Simulation summary

r2SCAN meta-GGA gives TaWTi2 (Fm-3m) a density of states within about 0.2 eV of the Fermi energy of 1.735 states/eV per atom, an avg. Fermi velocity v$_F$ of 3.973 10⁵ m/s, a Hill shear modulus of 30.74 GPa, an aggregate Young's modulus Y (VRH) of 87.12 GPa, an elastic stiffness coefficient c$_{11}$ of 200.7 GPa and an elastic stiffness coefficient c$_{12}$ of 162.6 GPa.
optB88-vdW predicts that rock-salt CaSe (Fm-3m) has a theoretical direct gap E$_g$,dir of 2.973 eV. In the lab, CaSe (Fm-3m) shows a smallest direct gap of 4.9 eV (NaCl type, single crystal, 2 K, direct gap at X point).
PET-OMAD-S (machine-learned potential) predicts that IrRh (P4/mmm) has a bulk modulus of 334 GPa.
PET-OMAD-S (machine-learned potential) predicts that Hf2ZrC3 (I4/mmm) has an elastic stiffness coefficient c$_{44}$ of 119.0 GPa, a polycrystalline Poisson's ratio ν (Hill average) of 0.225, an aggregate compressional wave velocity V$_P$ of 6.269 km/s, a transverse elastic wave velocity in the polycrystal of 3.736 km/s and a Θ$_D$ (elastic) of 531.9 K.
SevenNet-l3i5+D3(BJ) (machine-learned potential) predicts that sphalerite ZnTe (pressure: 2 GPa) has an atomic volume of 27.3 A^3/atom. As measured, ZnTe (F-43m) at ambient pressure has a volume of 28.22 Å³/atom (diffraction).
r2SCAN meta-GGA predicts that Ta$_2$VN$_3$ (P$\bar{6}$m2) (in the Ta$_2$NbN$_3$ lattice) has a ⟨d$_{NN}$⟩ of 2.213 angstrom and a V-site bond length averaged over the 6 nearest neighbours of 2.175 angstrom.
DFT (PBEsol) gives ScGaN$_2$ (R$\bar{3}$m) (biaxial ε$_∥$ = +1%, (0001) plane) an elastic stiffness coefficient c$_{33}$ of 406.3 GPa, an elastic stiffness coefficient c$_{44}$ of 82.28 GPa, an E$_{strained}$ − E$_{unstrained}$ of 3.148 meV per atom, a mean in-plane stress (negative in compression) of 4.962 GPa, a polycrystalline Poisson's ratio ν (Hill average) of 0.297 and an aggregate compressional wave velocity V$_P$ of 7.656 km/s.
DFT (PBEsol) predicts that α-Ti (pressure: 1.5 GPa) has a density of states within about 0.2 eV of the Fermi energy of 1.047 states/eV per atom, an avg. Fermi velocity v$_F$ of 2.617 10⁵ m/s, an unscreened plasma energy averaged over polarisation directions of 3.990 eV, a free-carrier plasma energy in the ab plane of 3.956 eV, an unscreened plasma frequency along c of 4.056 eV and a mean ρ$_0$ × λ over crystal directions of 11.24 10⁻¹⁶ Ω m². Experiment gives Ti (P63/mmc) at ambient pressure a plasma energy of 2.52 eV (Drude fit by eye to infrared optical constants).
SCC-DFTB (tight binding) predicts that Ag (Im-3m) has an atomic volume of 19.3 A^3/atom. In the lab, Ag (Fm-3m) shows a volume of 16.87 Å³/atom (diffraction).
DFT (PBEsol) gives Zr$_2$Ni (I4/mcm) (pressure: 6 GPa) a phonon-limited in-plane resistivity ρ$_{ab}$ at room temperature of 56.90 μΩ cm, a phonon contribution to the c-axis resistivity at room temperature of 59.74 μΩ cm and an electronic mean free path at room temperature of 2.557 nm.
PBEsol on HSE06 bands + SOC predicts that 2H-AlN (pressure: 2 GPa) has a μ$_n$ (directional avg., T = 300 K) of 739.2 cm2/V·s, a basal-plane electron mobility at room temperature of 859.7 cm2/V·s, an electron mobility along the c axis at room temperature of 498.4 cm2/V·s, a p-type carrier mobility at room temperature (orientational average) of 67.93 cm2/V·s, a basal-plane μ$_p$ at room temperature of 27.14 cm2/V·s and a hole mobility along the c axis at room temperature of 149.5 cm2/V·s. When AlN (P63mc) at ambient pressure is measured, the electron mobility is 426 cm²/(V s) and the electron mobility is 425 cm²/(V s). When AlN (wurtzite, P63mc) at ambient pressure is measured, the hole mobility is 14 cm²/(V s) (300 K, intrinsic).
DFT (PBEsol) gives rutile SnO$_2$ (P4$_2$/mnm) (under uniaxial strain of -0.5% in the [001] direction) (remark: without LO-TO splitting) a top zone-centre optical mode of 735 cm-1. Measurements on unstrained SnO2 (rutile (cassiterite), P42/mnm) find a highest zone-centre phonon of 773 cm⁻¹ (Raman).